compound; space group; system; theory; remark; result; experiment
InHfN2F; P-6m2, #187; -; GW (G₀W₀@PBE); -; theoretical smallest direct gap 1.083 eV; -
Pb4SeSTe2; P2/m, #10; -; PBE; doubtful; hole mass (harmonic mean over directions) 0.107 m_e; -
WC-type molybdenum phosphide; -; under biaxial strain of -1.2% in the (0001) plane; optB88-vdW; -; volume 14.6 Å³ per atom; unstrained MoP (P-6m2): volume = 14.35 Å³/atom (diffraction)
GeSi11; Cm, #8; under biaxial strain of +2.4% in the (001) plane; GFN1-xTB (tight binding); -; mean electron mass 0.38 electron masses; -
HgBiSeS2; -; isolated sheet; PBE; -; ionization potential 5.02 eV; -
Zr6CN3; R3, #146; -; PET-MAD-S 1.6 (machine-learned potential); -; "shear modulus (Hill average) 115.4 GPa; Young's modulus (Hill average) 283.1 GPa; elastic constant C11 328.9 GPa; elastic constant C12 85.16 GPa; elastic constant C13 100.1 GPa; elastic constant C33 322.9 GPa"; -
4H-silicon carbide; -; starting from the P63mc structure; PBE+D3; -; volume 10.4 Å³ per atom; SiC (R3m): volume = 10.36 Å³/atom (diffraction)
CdNiTiTe4; -; isolated sheet, in-plane strain: +0.5%, biaxial; WC; -; theoretical band gap 0.00 eV; -
Nb6BiSb; Pm-3, #200; under biaxial strain of -0.5% in the (001) plane; PET-OMAD-S (machine-learned potential); -; volume 18.2 Å³ per atom; -
CaCoO2; P4/mmm; +2% uniaxial strain along [100], other dimensions held; rigid-ion Morse (force field); -; "energy relative to the unstrained cell 3.821 meV/atom; uniaxial stress, positive in tension 4.836 GPa"; -
Pb3SnTi2O9; Cmmm; -; PBEsol+U; -; volume 12.8 Å³ per atom; -
platinum(IV) sulfide (PtS2); P-3m1, #164; uniaxial strain ∥ [1-100]: +1%; optB88-vdW; -; theoretical band gap 0.30 eV; unstrained PtS2 (P-3m1): band gap = 0.95 eV
NaPb; P4/mmm, #123; -; optB88-vdW; doubtful: it relaxed to a cell whose proportions differ from the given one's by over 8%; volume 29.5 Å³ per atom; NaPb (I41/acd): volume = 31.04 Å³/atom (diffraction)
Ti3Ag; Pm-3m, #221; -; LDA; -; "density of states at the Fermi level 2.067 states/eV per atom; mean Fermi velocity 1.652 10⁵ m/s"; -
Cu2InAlO4; P-3m1, #164; keeping the Cu2GaAlO4 lattice; revPBE; -; theoretical smallest direct gap 1.480 eV; -
Ge2In2O5; P-3m1; -; HSE06@PBE; -; theoretical smallest direct gap 1.339 eV; -
BTO (BaTiO3); Pm, #6; -; GW (G₀W₀@PBE); -; theoretical smallest direct gap 3.731 eV; BaTiO3 (tetragonal, P4mm): smallest direct gap = 3.05 eV (single crystal, 298 K, from k^2 extrapolation, optical absorption edge)
rhodium silicide (RhSi); P21/c, #14; under biaxial strain of -1% in the (100) plane; PET-OMAD-S (machine-learned potential); -; "energy relative to the unstrained cell 3.223 meV/atom; mean in-plane stress, positive in tension -3.984 GPa"; -
A15 Nb3Pb; Pm-3n, #223; -; LAK; -; density of states within about 0.2 eV of the Fermi level 1.219 states/eV per atom; -
Mn2CoGaN; P4/mmm, #123; -; PBEsol; -; theoretical band gap 0.00 eV; -
CdHg2STe2; P3m1, #156; -; r2SCAN; -; lowest optical phonon at the zone centre (negative if imaginary) 15.01 cm⁻¹; -
Ge3Si7; I-4m2; -; PET-OMat-S (machine-learned potential); -; volume 21.3 Å³ per atom; -
V6SnSb; Pm-3, #200; -; LDA; -; density of states within about 0.2 eV of the Fermi level 0.998 states/eV per atom; -
Sc2H3P3O9; P63/m, #176; under biaxial strain of +1.2% in the (0001) plane; PBE; -; "lattice constant a 8.645 Å; lattice constant c 7.783 Å; density 2.175 g/cm³; mean distance to the nearest neighbour 1.551 Å; shortest distance from O to its first shell of neighbours 1.532 Å; longest distance from O to its first shell of neighbours 1.556 Å"; unstrained Sc2H3P3O9 (P63/m): a = 8.306, c = 7.697 Å (293 K, diffraction)
monoclinic KO3Cl; P21/m; -; PBEsol; -; volume 17.2 Å³ per atom; volume = 17.05 Å³/atom (diffraction)
SnSi3; R3m; +4.5% biaxial strain in the (0001) plane, other dimensions held; SevenNet-0 (machine-learned potential); -; "energy relative to the unstrained cell 40.17 meV/atom; mean in-plane stress, positive in tension 5.395 GPa"; -
GeSc3SbSe7; P3m1; -; rVV10; -; energy of formation -1.10 eV per atom; -
antimony (Sb); Im-3m, #229; -; MS2; -; "density of states within about 0.2 eV of the Fermi level 0.583 states/eV per atom; mean Fermi velocity 15.20 10⁵ m/s; energy relative to the R-3m structure 149.6 meV/atom"; -
Fe3NiAs4; Pm, #6; keeping the Fe3NiP4 lattice; LDA; -; density of states within about 0.2 eV of the Fermi level 0.357 states/eV per atom; -
Mn4HgGaO7; P63/mmc, #194; -; r2SCAN; -; largest spin moment on one atom 4.490 μB; -
WCrO6; P21; +5.4% shear strain between [001] and [100]; PBEsol; -; "mean distance to the nearest neighbour 1.714 Å; shortest distance from W to its first shell of neighbours 1.783 Å; longest distance from W to its first shell of neighbours 2.142 Å"; -
Ba2TiNbS6; P-3m1, #164; -; PBEsol; -; density of states at the Fermi level 0.108 states/eV per atom; -